Simulation summary

Nb5MoC3N3 (P3m1) was studied in LDA+SOC, where its calculated electronic band gap equals 0.0 eV.
AlCuSb4O12 (No. 10) was studied in r²SCAN, where its calculated electronic band gap equals 0.0 eV.
GeSiN2O (No. 9) was studied in LDA, where its calculated electronic band gap equals 3.8 eV.
VZrC2 (No. 166) (using the TiVC2 cell parameters) was studied in GGA-PBEsol, where its calculated electronic band gap equals 0.0 eV.
Within r²SCAN, rock-salt sodium iodide is found to have a calculated electronic band gap of 4.5 eV. In the lab, it shows a band gap of 5.8 eV.
211 MAX phase AlNb2C (biaxially strained by +1.5% in the (0001) plane) was studied in RPBE, where its calculated electronic band gap equals 0.0 eV. In the lab, unstrained AlNb2C (P63/mmc) shows a band gap of 0 eV (a metal, no gap).
InGaP2 (R3m) (on the lattice of InGaAs2) was studied in PBE+D3(BJ) (remark: doubtful: the gap is so narrow that the bands may be crossed or inverted), where its calculated electronic band gap equals 0.1 eV. Experimentally, unstrained Ga0.5In0.5P (CuPt-ordered, R3m) has a band gap of 1.85 eV (298 K, ordered alloy, smallest gap observed).
Within GGA-PBEsol, MgCd2Se3 (No. 119) is found to have a calculated electronic band gap of 1.1 eV.